Within revPBE+D3, delta-MoN (P63mc) is found to have an enthalpy of formation of -0.5 eV atom⁻¹. In experiments on MoN (phase not stated), the formation enthalpy is -70 kJ/mol.
RbH3Se2O6 (P212121, No. 19) was studied in r²SCAN0, where its computed Eg (direct) equals 6.86 eV. In experiments on it, the optical gap is 4.84 eV (single crystal, 293 K, optical absorption edge).
paraelectric caesium dihydrogen phosphate was studied in r²SCAN, where its elastic stiffness c33 equals 37.2 GPa, its elastic stiffness c44 equals 10.5 GPa and its elastic stiffness c66 equals 8.7 GPa.
Within GGA-PBE, antifluorite Mg2Ge (Fm-3m) is found to have a lattice parameter along the a axis of 6.415 Å. In the lab, it shows a = 6.39 Å.
zinc-blende ZnS was studied in revPBE+D3, where its lattice parameter along the a axis equals 5.352 Å. Experiment gives ZnS (F-43m) a = 5.4 Å (sphalerite 3C, cubic cell).
orthorhombic silicon monophosphide (Cmc21, No. 36) (on the r2SCAN+rVV10 structure) was studied in LC-ωPBE, where its computed bandgap equals 6.3 eV. When it is measured, the band gap is 1.71 eV.
Within LDA, hexagonal Laves phase Os2La is found to have a total magnetic moment per atom of 0.0 μ_B/atom.
NiPS3 (nickel hexathiohypodiphosphate) (C2/m, No. 12) was studied in optB88-vdW, where its volume equals 19 Å³ per atom.
orthorhombic lead hafnium oxide (Pbam, No. 55) was studied in BLYP, where its G_iso equals 65.2 GPa, its E (polycrystalline average) equals 162 GPa, its isotropic Poisson's ratio equals 0.241, its elastic stiffness c11 equals 154 GPa, its elastic stiffness c12 equals 53.8 GPa and its elastic stiffness c13 equals 49.8 GPa.
CuV2S4 (Fd-3m) was studied in revPBE+D3, where its volume equals 16 Å³ per atom.
Within HSE06+D3, CsIO3 (R3m) is found to have a computed bandgap of 4.3 eV. As measured, CsIO3 (R3m) has a band gap of 4.2 eV (powder).
Cs2HgCl4 (Pnma) was studied in r²SCAN+rVV10, where its volume equals 34 Å³ per atom. In experiments on Cs2HgCl4 (Pnma), the volume is 35.76 Å³/atom (295 K, diffraction).
Tl-2212 (TBCCO-2212) was studied in r²SCAN0, where its lattice parameter along the a axis equals 3.844 Å and its cell length c equals 29.800 Å. In experiments on it, a = 3.86, c = 29.39 Å (Bi2212 type).
Within vdW-DF-cx, Sr4V2O21Se6 (Fdd2, No. 43) is found to have a volume of 15 Å³ per atom. Experiment gives it a volume of 14.90 Å³/atom (296 K, diffraction).
Within r²SCANh, BaTi4O9 (Pmmn) is found to have an electronic contribution to the dielectric constant of 4.88.
inyoite (CaB3O3(OH)5·4H2O) was studied in LDA, where its volume equals 7 Å³ per atom.
Within r²SCAN+D4, Ba3NiTa2O9 (P-3m1) is found to have a volume of 13 Å³ per atom. When it is measured, the volume is 13.53 Å³/atom (diffraction).
mohite (dicopper tin trisulfide) was studied in MS2, where its volume equals 20 Å³ per atom. As measured, Cu2SnS3 (Cc) has a volume of 20.11 Å³/atom (diffraction).
Within r²SCAN0, Rh3Th7 (P63mc, No. 186) is found to have an enthalpy of formation of -0.8 eV atom⁻¹. Measurements on it find a formation enthalpy of -757.3 kJ/mol (hexagonal, 298 K).
Within r²SCAN+D4, zinc-blende silver monoiodide is found to have a volume of 35 Å³ per atom. In experiments on it, the volume is 34.31 Å³/atom (diffraction).
Within r²SCAN-L, hexagonal Pd2Ge (P-62m, No. 189) is found to have a total magnetic moment per atom of 0.0 μ_B/atom.
Within LDA, rock-salt muriate of potash (remark: of the electrons alone, at long wavelengths) is found to have a n of 1.58 and an optical anisotropy Δn of 0.000. In experiments on it, the refractive index is 1.49 (at 1064 nm).
P2Se5 (diphosphorus pentaselenide) (P21/c, No. 14) was studied in r²SCAN0, where its enthalpy of formation equals -0.1 eV atom⁻¹.
SnVRh2 (I4/mmm, No. 139) was studied in OFR2, where its lattice parameter along the a axis equals 4.044 Å and its cell length c equals 7.289 Å. When SnVRh2 (I4/mmm) is measured, a = 4.062, c = 7.291 Å (diffraction).